First-principles data

We ran r²SCAN on KAlPH (P6<sub>3</sub>mc, hexagonal) and found that its calculated electronic band gap is 2.7 eV. When MgAl<sub>2</sub>Se<sub>4</sub> (I-42m, tetragonal) is calculated with HLE16, the mean electronic dielectric constant ε<sub>∞</sub> is 4.339, the static refractive index n(0) averaged over directions is 2.083 and the birefringence n<sub>∥</sub> − n<sub>⊥</sub> relative to the optic axis is -0.094. When RhNiZn2 (P4/mmm) is calculated with MACE-MPA-0 (machine-learned potential), the bulk elastic modulus is 153 GPa. When In2Ga3BSb6 (Pmm2) is calculated with PET-OMat-S (machine-learned potential), the Voigt–Reuss–Hill shear modulus is 24.58 GPa, the VRH-averaged elastic modulus E is 62.67 GPa, the Poisson's ratio (Hill) is 0.275, the empirically estimated Vickers hardness is 3.712 GPa, the isotropic aggregate V<sub>P</sub> is 3.803 km s⁻¹ and the speed of sound (shear waves, polycrystal) is 2.119 km s⁻¹. We ran HSE on K<sub>2</sub>MgH<sub>3</sub>F (Immm, orthorhombic) (+2% biaxial strain in the (001) plane) and found that its calculated direct band gap is 5.008 eV. We ran LDA on ordered Cd<sub>0.25</sub>Mg<sub>0.75</sub>O (R3m, rhombohedral) and found that its effective mass of electrons is 0.31 m_0. We ran r²SCAN on ScInTe2 (P63/mmc) and found that its volume per atom is 31 Å³/atom. We ran HSE on CdZn<sub>3</sub>Hg<sub>2</sub>S<sub>5</sub>Se (Cm, monoclinic) (+2.4% biaxial strain in the (001) plane) and found that its calculated electronic band gap is 1.4 eV. When Co3IrSb4TeSe3 (R3) is calculated with PET-OMat-S (machine-learned potential), the formation energy is -0.3 eV atom⁻¹. When HfTi<sub>2</sub>SiC<sub>4</sub> (P3m1, trigonal) (+0.8% biaxial strain in the (0001) plane) is calculated with r2SCAN+D3(BJ)-ATM, the elastic strain energy is 1.330 meV/atom and the average in-plane normal stress (+ tensile, − compressive) is 2.049 GPa. When SrAlGaTe<sub>4</sub> (I222, orthorhombic) is calculated with SevenNet-0 (machine-learned potential), the bulk elastic modulus is 24 GPa. We ran GGA-PBEsol on AuAg<sub>4</sub>In (Pm, monoclinic) and found that its calculated electronic band gap is 0.0 eV. We ran rev-vdW-DF2 on Ti<sub>6</sub>GaN (R-3, rhombohedral) and found that its calculated electronic band gap is 0.0 eV. We ran DD-RSH-CAM+SOC on Zr2SnS3Se3 (P3m1) and found that its calculated electronic band gap is 0.7 eV. We ran GGA-PBEsol on Ta4WMoCu2 (Amm2) (remark: without LO-TO splitting) and found that its highest optical phonon frequency at Γ is 229 cm-1. We ran PET-OMat-S (machine-learned potential) on AuAg<sub>4</sub>Sn (C2/m, monoclinic) and found that its volume per atom is 19 Å³/atom. When GaB4As5 (Cm) is calculated with r²SCAN, the lowest optical-branch frequency at the BZ center (negative for an imaginary mode) is 90.24 cm-1. When RuRh<sub>3</sub>Al<sub>4</sub> (Pmmm, orthorhombic) is calculated with r²SCAN, the formation energy is -1.1 eV atom⁻¹. We ran GGA-PBEsol on AcHgO<sub>6</sub>I (P312, trigonal) (+3% biaxial strain in the (0001) plane, other dimensions held) (remark: without LO-TO splitting) and found that its highest optical phonon frequency at Γ is 648 cm-1. We ran GGA-PBEsol on VTiCN (P2/m, monoclinic) and found that its density of states within about 0.2 eV of the Fermi energy is 0.416 states/eV per atom, its Voigt–Reuss–Hill shear modulus is 222.2 GPa, its VRH-averaged elastic modulus E is 538.2 GPa, its Poisson's ratio (Hill) is 0.211, its isotropic aggregate V<sub>P</sub> is 10.29 km s⁻¹ and its speed of sound (shear waves, polycrystal) is 6.226 km s⁻¹. We ran SevenNet-l3i5 (machine-learned potential) on NaLaTi<sub>2</sub>O<sub>6</sub> (R3, rhombohedral) (remark: without LO-TO splitting) and found that its highest optical phonon frequency at Γ is 784 cm-1. We ran r²SCAN on Mg<sub>2</sub>TiO<sub>4</sub> (P-3m1, trigonal) (+3% shear strain between [1-100] and [0001]) (remark: without LO-TO splitting) and found that its highest optical phonon frequency at Γ is 772 cm-1. Experiment gives unstrained Mg2TiO4 (alloy, Fd-3m) a highest zone-centre phonon of 728 cm⁻¹ (Raman spectroscopy). We ran r²SCAN on ZrAgGa<sub>2</sub> (P4/mmm, tetragonal) (at 3 GPa) and found that its volume change is -2.480 %. We ran GGA-PBEsol on Pd<sub>6</sub>SnPb (Fm-3m, cubic) and found that its bulk elastic modulus is 169 GPa. When ordered PdGe<sub>0.5</sub>Si<sub>0.5</sub> (P4mm, tetragonal) is calculated with rSCAN, the density of states within about 0.2 eV of the Fermi energy is 0.239 states/eV per atom. When SrO<sub>2</sub> (C2/c, monoclinic) is calculated with MACE-MPA-0 (machine-learned potential), the volume per atom is 16 Å³/atom. As measured, SrO2 (I4/mmm) has a volume of 13.76 Å³/atom (diffraction). We ran r²SCAN on In<sub>2</sub>Ga<sub>2</sub>AlAs<sub>5</sub> (I-4m2, tetragonal) (-1.6% biaxial strain in the (001) plane) (remark: without LO-TO splitting) and found that its highest optical phonon frequency at Γ is 377 cm-1. We ran GGA-PBEsol on Mg5S4Te (I-4m2) (+1% biaxial strain in the (001) plane) and found that its lowest optical-branch frequency at the BZ center (negative for an imaginary mode) is 49.26 cm-1, its mean electronic dielectric constant ε<sub>∞</sub> is 4.551, its static refractive index n(0) averaged over directions is 2.133 and its birefringence n<sub>∥</sub> − n<sub>⊥</sub> relative to the optic axis is -0.004. When Ba<sub>2</sub>TaS<sub>2</sub>Se<sub>2</sub> (I4/mmm, tetragonal) is calculated with PET-OMat-S (machine-learned potential), the volume per atom is 28 Å³/atom. We ran r²SCAN on Hf<sub>2</sub>SnSb<sub>3</sub> (P-4m2, tetragonal) (+0.75% biaxial strain in the (100) plane) and found that its lowest optical-branch frequency at the BZ center (negative for an imaginary mode) is 56.03 cm-1. When NBrCl (P-1) is calculated with LDA (remark: doubtful: it includes the strain energy of another functional's geometry), the formation energy is -0.3 eV atom⁻¹. When RbCa<sub>3</sub>ZnPAs<sub>2</sub> (Pmm2, orthorhombic) is calculated with GGA-PBEsol, the lowest optical-branch frequency at the BZ center (negative for an imaginary mode) is -59.12 cm-1.